With r²SCAN, we obtain for KRhSe$_{2}$ (space group R3m, no. 160) a lowest optical phonon at the zone centre (negative if imaginary) of 102.0 cm⁻¹, a mean lattice thermal conductivity at 300 K of 6.298 W/(m K), a lattice thermal conductivity across the c axis at 300 K of 8.228 W/(m K), a lattice thermal conductivity along the c axis at 300 K of 2.437 W/(m K) and a mean lattice thermal conductivity at 300 K with a single isotope of each element of 6.442 W/(m K). Calculations on MoNiGa (space group P$\bar{6}$2m, no. 189) (lattice parameters set to TaNiGa values) with r²SCAN yield a mean distance to the nearest neighbour of 2.454 Å and a mean distance from the Mo site to its 11 nearest neighbours of 2.766 Å. With r²SCAN, we obtain for MgAs$_{2}$ (space group I4$_{1}$22, no. 98) a lowest optical phonon at the zone centre (negative if imaginary) of 84.63 cm⁻¹, a mean lattice thermal conductivity at 300 K of 7.178 W/(m K), a lattice thermal conductivity across the c axis at 300 K of 6.162 W/(m K), a lattice thermal conductivity along the c axis at 300 K of 9.209 W/(m K) and a mean lattice thermal conductivity at 300 K with a single isotope of each element of 7.244 W/(m K). Calculations on MgS$_{2}$ (space group Pa$\bar{3}$, no. 205) (+1% biaxial strain parallel to (001)) with PBEsol yield a calculated band gap of 2.29 eV. With r²SCAN, we obtain for D019 Ni$_{3}$Sn (+0.8% biaxial strain parallel to (0001)) (remark: without LO-TO splitting) a highest zone-center phonon frequency of 272 cm-1. With PBEsol, we obtain for TiMnRhSi (space group F$\bar{4}$3m, no. 216) a volume of 12.4 Å³/atom. With SevenNet-l3i5 (machine-learned potential), we obtain for PdAlO$_{2}$ (space group P6$_{3}$/mmc, no. 194) a shear modulus (Hill average) of 66.20 GPa, a Young's modulus (Hill average) of 172.0 GPa, an elastic constant C11 of 243.8 GPa, an elastic constant C12 of 71.27 GPa, an elastic constant C13 of 66.25 GPa and an elastic constant C33 of 423.4 GPa. Calculations on Y$_{3}$InO (space group Pm$\bar{3}$m, no. 221) with LDA yield a volume of 20.4 Å³/atom. Calculations on scheelite-type scandium orthovanadate with PBEsol yield a calculated band gap of 2.40 eV. Measurements on ScVO4 (I41/amd) find an optical gap of 3.49 eV (77 K, lowest band of the luminescence excitation spectrum). Calculations on MgPbSSe (space group C2/m, no. 12) with r²SCAN yield a hole mass (harmonic mean over directions) of 0.535 m_e. Calculations on CuIn4AlTe8 (space group P-42m) with r²SCAN yield a volume of 34.4 Å³/atom. With HSE06, we obtain for ordered Cd$_{0.4}$Zn$_{0.6}$Se$_{0.2}$Te$_{0.8}$ (space group R3m, no. 160) a calculated band gap of 1.44 eV. With HSE06+D3, we obtain for Al2Te5 (space group Cmc21) (-1% biaxial strain in the (001) plane) a lattice constant a of 4.102 Å, a lattice constant b of 15.88 Å, a lattice constant c of 14.02 Å, a density of 5.033 g/cm³, a mean distance to the nearest neighbour of 2.652 Å and a shortest distance from Te to its first shell of neighbours of 2.561 Å. With MACE-MPA-0 (machine-learned potential), we obtain for CaB$_{2}$TiO$_{6}$ (space group R$\bar{3}$c, no. 167) (lattice parameters set to CaB$_{2}$HfO$_{6}$ values) a lowest optical phonon at the zone centre (negative if imaginary) of 48.59 cm⁻¹. Calculations on AuPd (space group P-6m2) with PET-OMAD-S (machine-learned potential) yield a formation energy of -0.04 eV/atom. With r²SCAN+rVV10, we obtain for AlSiTe3 (space group P-31m) a lowest optical phonon at the zone centre (negative if imaginary) of 68.86 cm⁻¹.